{"compound": "B2 MnPd", "system": "(111) plane strained biaxially by -3%", "method": "DFT (r2SCAN)", "remark": "not the ground state", "V/N [A^3/atom]": 14.6, "observed": "unstrained MnPd (Pm-3m): volume = 15.63 Å³/atom (diffraction)"}
{"compound": "YMoN2", "space_group": "R-3m", "method": "SCAN+rVV10", "V/N [A^3/atom]": 11.7}
{"compound": "Sr2B2SiO7", "space_group": "P-42_1m", "method": "SevenNet-0 (machine-learned potential)", "B_0 [GPa]": 128}
{"compound": "CsBe4Sb3", "space_group": "P4/mmm", "method": "mBEEF", "V/N [A^3/atom]": 23.7}
{"compound": "ordered In0.8Ga0.2Sb", "space_group": "R-3m", "method": "hybrid DFT (HSE06)", "ΔH_f [eV/atom]": 0.01}
{"compound": "Mn3Pd5", "space_group": "P4/mmm", "system": "spins ferromagnetic", "method": "DFT-LDA", "density of states N(E) averaged over approximately E_F ± 0.4 eV [states/eV per atom]": 0.689, "spin polarization ratio near the Fermi energy [%]": -1.05, "highest spin magnetic moment among all atomic sites [μ_B]": 3.759, "observed": "Mn3Pd5 (orthorhombic, Cmmm): ordered moment = 3.4 μB (powder, for Mn, other of two inequivalent Mn sites, neutron diffraction)"}
{"compound": "KNaPo", "space_group": "P4/nmm", "method": "DFT (PBEsol)", "ΔH_f [eV/atom]": -0.84}
{"compound": "C14H9I", "space_group": "Pnma", "system": "at 1.5 GPa", "method": "HSE06+D3(BJ)", "computed lowest direct bandgap [eV]": 3.313}
{"compound": "RbAgSiCl6", "space_group": "P312", "system": "under 4 GPa", "method": "DFT-LDA", "computed lowest direct bandgap [eV]": 2.505}
{"compound": "Co2PtSiGe", "space_group": "Amm2", "system": "under 2 GPa", "method": "DFT (PBEsol)", "maximum distance from Co to its first-shell neighbors [Å]": 2.789, "relative volume change [%]": -1.105}
{"compound": "ordered W0.75Mo0.25O3", "space_group": "I4mm", "system": "+1.2% axial strain in the [100] direction", "method": "evGW0@r2SCAN", "remark": "doubtful", "k at 589 nm": 0.068}
{"compound": "ordered Zr0.5Ti1.5B", "space_group": "P-1", "system": "(100) plane strained biaxially by +1.5%", "method": "r2SCAN+D3(BJ)-ATM", "density of states N(E) averaged over approximately E_F ± 0.4 eV [states/eV per atom]": 0.708, "strain energy [meV/atom]": 6.528, "average in-plane normal stress (+ tensile, − compressive) [GPa]": 4.853}
{"compound": "ordered Mg3Si0.5Ge1.5", "space_group": "Imma", "method": "SevenNet-l3i5 (machine-learned potential)", "B_0 [GPa]": 52}
{"compound": "Pb3Ge3Si2", "space_group": "R3m", "method": "vdW-DF", "density of states N(E) averaged over approximately E_F ± 0.2 eV [states/eV per atom]": 0.288}
{"compound": "La4In5Se13", "space_group": "Pbam", "method": "DFT (PBEsol)", "V/N [A^3/atom]": 26.3}
{"compound": "ordered HgGe0.5Si0.5As2", "space_group": "P1", "method": "HLE17", "computed E_gap [eV]": 0.00}